| formula | space group | case | method | remark | result | measured |
|---|---|---|---|---|---|---|
| beta-chromium heminitride | - | P = 4 GPa | SevenNet-l3i5 (machine-learned potential) | - | volume 10 Å3/atom | Cr2N (P-31m) at ambient pressure: volume 9.97 Å³/atom (diffraction) |
| P2Se | P-3m1, #164 | - | HSE | doubtful: it includes the strain energy of another functional's geometry | formation enthalpy 0.2 eV/atom | - |
| CdBa2S3 | P-3m1, #164 | - | HSE | - | volume 28 Å3/atom | CdBa2S3 (Pnma): volume 27.77 Å³/atom (diffraction) |
| PtNi2 | P-3m1, #164 | - | GGA-PBEsol | - | electronic DOS in a window of about ±0.2 eV centered on the Fermi energy 1.590 states/eV per atom; average electron speed at the Fermi level 2.771 10⁵ m/s; spin polarisation near the Fermi level -73.84 %; modulus of rigidity (Hill average) 106.2 GPa; Young's modulus E in the Hill approximation 277.9 GPa; elastic stiffness constant C11 420.1 GPa | - |
| In3CoSc3Ge2 | P-62m, #189 | - | GGA-PBEsol | - | elastic stiffness constant C33 148.5 GPa; elastic stiffness constant C44 74.58 GPa; Voigt-Reuss-Hill Poisson ratio ν_VRH 0.245; isotropic aggregate VP 5.083 km/s; polycrystalline transverse sound velocity 2.954 km/s; ΘD (elastic) 367.4 K | - |
| NiLi2Sr | Cmcm, #63 | lattice parameters set to SrLi2Pd values | HSE | - | theoretical band gap Eg 0.0 eV | - |
| CuAgIr4 | Amm2, #38 | uniaxial [010] strain of -2.4% | HISS+SOC | - | theoretical band gap Eg 0.0 eV | - |
| Ni2PtFe6 | P-3m1, #164 | - | GGA-PBEsol | - | volume 12 Å3/atom | - |
| Zr5Te4 | I4/m, #87 | uniaxial [100] strain of +1% | CHGNet 0.3.0 (machine-learned potential) | - | volume 26 Å3/atom | unstrained Zr5Te4 (I4/m): volume 24.74 Å³/atom (293 K, diffraction) |
| CaGa2 | P6/mmm | - | r²SCAN | doubtful: it relaxed to a cell whose proportions differ from the given one's by over 8% | theoretical band gap Eg 0.0 eV | - |
| Al4BP5 | I-4m2 | - | SCAN+rVV10 | - | theoretical band gap Eg 1.3 eV | - |
| ZnTi2N | R-3m, #166 | - | SCAN | - | electronic DOS in a window of about ±0.2 eV centered on the Fermi energy 0.601 states/eV per atom; average electron speed at the Fermi level 3.104 10⁵ m/s | - |
| HfAu2Se3 | C2/m, #12 | - | PET-OMat-S (machine-learned potential) | - | min. optical phonon freq. at Γ (imag. as negative) 15.63 cm⁻¹ | - |
| Bi3Ba2Na8Sb | Pm, #6 | - | HSE | - | theoretical band gap Eg 0.8 eV | - |
| La2YIn3Se6 | C2/m | - | MVS | - | theoretical lowest direct band-gap energy E_dir 1.519 eV | - |
| IrWNb2O8 | Imm2, #44 | - | MS1 | - | electronic DOS in a window of about ±0.4 eV centered on the Fermi energy 0.369 states/eV per atom | - |
| TiHfSr2Se6 | P4mm, #99 | P = 0.5 GPa | HSE | - | theoretical band gap Eg 0.0 eV | - |
| WPt5 | Amm2 | - | r²SCAN | - | volume 15 Å3/atom | - |
| WAgP2S6 | P2/c, #13 | - | r2SCAN+rVV10 | - | electronic DOS in a window of about ±0.4 eV centered on the Fermi energy 0.145 states/eV per atom | - |
| Al3InP2As2 | Cmm2, #35 | - | MS1 | - | theoretical band gap Eg 1.7 eV | - |
| Mo2TaZrS8 | Pmm2, #25 | biaxial ε∥ = -1%, (010) plane | vdW-DF-C09 | - | electronic DOS in a window of about ±0.4 eV centered on the Fermi energy 0.522 states/eV per atom | - |
| TiVO4 | Pmc21 | +1.5% biaxial strain in the (001) plane, other dimensions held | PBEsol+U | - | electronic DOS in a window of about ±0.4 eV centered on the Fermi energy 0.040 states/eV per atom; spin polarisation near the Fermi level 99.99 %; highest spin moment of any atom 1.113 Bohr magnetons | - |
| C12H12N2Se2 | P-1 | at 3 GPa | r2SCAN+D3(BJ) | - | volume 9 Å3/atom | - |
| GaAlNSb | P3m1 | - | r²SCAN | - | electronic DOS in a window of about ±0.2 eV centered on the Fermi energy 0.232 states/eV per atom | - |
| PdNiFe2Te8 | C2/m, #12 | - | r²SCAN | - | net magnetization 0.2 μB/atom | - |
| Ag4Cd2SnGeS8 | Pm | at 4.5 GPa | GGA-PBEsol | - | volume 22 Å3/atom | - |
| Ge3SnSe2Te2 | P4/mmm, #123 | - | r²SCAN | - | density ρ 5.982 g/cc; mean NN distance 2.899 Å; a-axis length 4.205 Å; lattice parameter c 11.77 Å; average Ge-site bond length (6 nearest neighbors) 2.954 Å | - |
| Ta3VS6Se2 | P3m1 | - | rVV10 | doubtful: a missing or small moment may come from starting with too little spin, or none | net magnetization 0.1 μB/atom | - |
| NiCo3S6 | R-3, #148 | - | BEEF-vdW | doubtful: it includes the strain energy of another functional's geometry | formation enthalpy -0.4 eV/atom | - |
| Y2Ir2Co | Immm | at 15 GPa | PBEsol+DMFT | - | largest local d moment surviving at long times in the paramagnet 0.793 Bohr magnetons; largest equal-time local magnetic moment of any d shell 1.587 Bohr magnetons; quasiparticle mass enhancement factor m*/mb 1.837 | - |
| Ga2In4P5As | P3m1 | - | GGA-PBEsol | - | volume 24 Å3/atom | - |
| Al7Ta6 | R-3m, #166 | uniaxial [11-20] strain of -2% | PET-OMat-S (machine-learned potential) | - | volume 16 Å3/atom | - |